Benchmark for PrTi2Al20 (Fd-3m)

### Volume
| source | value | notes |
|---|---|---|
| r²SCAN | 17.02 Å³/atom | calculated |
| measured | 17.35 Å³/atom | 298 K, diffraction |